DFT results

Ca4MgTi2N6 [C2/m] / r2SCAN / volume per atom: 15 Å^3/atom
trigonal Ti2CClF [P3m1] / r2SCAN+rVV10 / volume per atom: 13 Å^3/atom
cubic Sc4Rh7Ge6 [Im-3m] / r2SCAN / volume per atom: 16 Å^3/atom
hexagonal NbSBr3 [P63/m] / r2SCAN+D4 / volume per atom: 36 Å^3/atom
laitakarite (Bi4Se3) [R-3m] / r2SCAN / volume per atom: 32 Å^3/atom [observed: volume = 30.08 Å³/atom (diffraction)]
cubic BaPd12B4 [Im-3] / r2SCAN / volume per atom: 15 Å^3/atom
CuBe2BS4 [Pna21] / HSE06 / volume per atom: 14 Å^3/atom
ThRhSb [P63mc] / r2SCAN / volume per atom: 24 Å^3/atom
Ta3Ge [I-4] / r2SCAN+rVV10 / volume per atom: 17 Å^3/atom
trigonal In2SiF6 [P-3m1] / r2SCAN+rVV10 / volume per atom: 15 Å^3/atom
monoclinic CdZnGe2O6 [C2/c] / r2SCAN / volume per atom: 12 Å^3/atom
Cu4CdSeI4 [I-4m2] / HSE06+D3 / volume per atom: 26 Å^3/atom
Ba2DyMoO6 [Fm-3m] / r2SCAN / volume per atom: 15 Å^3/atom
Nb2BeBP [P-6m2] / r2SCAN / volume per atom: 12 Å^3/atom
tetragonal silver tetraiodocadmate [I-4] / r2SCAN+rVV10 / volume per atom: 36 Å^3/atom
Ba2CdTeO6 [Fm-3m] / r2SCAN+rVV10 / volume per atom: 14 Å^3/atom
cubic Ag2Os3O9 [Im-3] / r2SCAN / volume per atom: 14 Å^3/atom
KNbO2F [P4/mmm] / r2SCAN+rVV10 / volume per atom: 14 Å^3/atom
rhombohedral Na5As2H [R3m] / r2SCAN / volume per atom: 22 Å^3/atom
ScCd2In3 [P-3m1] / r2SCAN / volume per atom: 22 Å^3/atom
rhombohedral Y2Rh4PbBi [R-3m] / r2SCAN / volume per atom: 19 Å^3/atom
triclinic iodine(III) chloride [P-1] / rev-vdW-DF2 / volume per atom: 30 Å^3/atom [observed: volume = 29.24 Å³/atom (123 K, diffraction)]
hexagonal Sb5O7I [P-62c] / r2SCAN+rVV10 / volume per atom: 19 Å^3/atom [observed: Sb5O7I (P21/c): volume = 19.20 Å³/atom (diffraction)]
tetragonal AgLaTe2 [P-421m] / r2SCAN / volume per atom: 34 Å^3/atom